crystal, symmetry, system, experimental value, functional, remark, calculated Eg [eV]
Pb3C2Ge, P3m1, "(11-20) surface, 6.0 Å film", -, PBE, -, 0.21
SiGe5N8, "R-3m, no. 166", -, -, r2SCAN, -, 2.66
6R-PbI2, -, "freestanding sheet, 1 monolayer", "PbI2 (P63mc): optical gap = 2.58 eV (nanostructure, 3 layers, 3 nm, 4 K, exciton photoluminescence peak wavelength)", HSE06, -, 3.34
ZnCdSe2, "P3m1, no. 156", -, "ZnCdSe2 (alloy, F-43m): band gap = 2.1 eV (experimental value quoted from Adachi's 2009 compilation)", PBE0@PBE, -, 2.16
SnTiS4, -, "slab cut parallel to the (110) plane, ≈8-Å-thick layer, indices in the ordered crystal's lattice basis", -, HSE06, -, 1.40
TaAsO5, "Pnma, no. 62", -, -, r2SCAN, -, 3.51
Ge2SSe, "Pmc2_1, no. 26", -, "Ge2SSe (alloy, Pnma): band gap = 1.28 eV (optical absorption)", HSE06, -, 1.36
CsH2AsO4, "P2_1/m, no. 11", -, -, r2SCAN+rVV10, -, 4.72
(110)-oriented zincblende GaN surface, -, 8.0 Å thick film, "bulk GaN (zincblende, F-43m): band gap = 3.3 eV (0 K, direct)", PBE0@PBE, -, 3.43
ZrAl2K2O6, "R-3m, no. 166", -, -, r2SCAN, -, 3.41
(100)-oriented CoFeTe2 surface, "Imm2, no. 44", 7.9 Å thick film, -, RPBE, doubtful, 0.00
GaB5Sb2As4, "Cm, no. 8", -, -, PBE, -, 0.33